{"formula": "InGaAlAs3", "sg": "P3m1", "xc": "PBE+D3", "remark": "doubtful: the gap is so narrow that the bands may be crossed or inverted", "theoretical smallest direct gap [eV]": 0.063}
{"formula": "AlB2-type CrB2", "sg": "P6/mmm", "case": "at 16 GPa", "xc": "r²SCAN", "theoretical band gap [eV]": 0.00, "experiment": "CrB2 (P6/mmm) at ambient pressure: band gap 0 eV (a metal, no gap)"}